DFT results

formula & symmetry & system & theory & remark & result & expt. \\
\hline
TaGa2Al & I4/mmm & - & DFT-r2SCAN & - & bulk modulus 142 GPa & - \\
KWO$_{3}$ & Pn-3, No. 201 & - & r²SCAN+rVV10 & - & bulk modulus 114 GPa & - \\
MgVO$_{2}$ & R-3m, No. 166 & - & HSE06 (on a learned potential's structures, which DFT didn't relax again where its forces were small, with any size correction from that potential's own relaxations, and in HSE06's lattice) & here with no correction for the supercell's size & migration barrier for interstitial Cu along the easiest path, by HSE06 0.15 eV & - \\
Mg$_{2}$CdTe$_{3}$ & Pnnm, No. 58 & - & r²SCAN+rVV10 & - & volume 34 Å³ per atom & - \\
ScNb$_{3}$N$_{6}$ & C2/m, No. 12 & - & DFT-r2SCAN & - & formation energy -1.2 eV per atom & - \\
Cs$_{3}$C$_{8}$ & R-3m, No. 166 & - & r²SCAN+rVV10 & - & density 2.52 g/cm³; energy above competing phases 21 meV/atom; cohesive energy 5.87 eV/atom; states at Fermi level 0.42 per eV per atom & - \\
FeCo2Ni2 & P4/mmm & - & DFT-r2SCAN & - & shear modulus 97 GPa; Young's modulus 251 GPa & - \\
Rh$_{3}$Se$_{8}$ & R-3, No. 148 & - & DFT-r2SCAN & - & volume 20 Å³ per atom & volume = 19.54 Å³/atom (diffraction) \\
KGaSb4Si2Se12 & P-42c & - & r²SCAN+rVV10 & - & energy above competing phases 35 meV/atom & - \\
CaHfS3 & Pnma & - & DFT-HSE06 & - & calculated least direct gap 2.33 eV; calculated band gap with spin-orbit coupling 2.27 eV & - \\
L21 Fe$_{2}$ZrSi & - & (100) slab, NSP calculation & DFT-r2SCAN & - & surface energy 2.7 J/m² & - \\
SnV2I6 & P-31m & - & DFT-HSE06 & - & calculated least direct gap 2.75 eV & - \\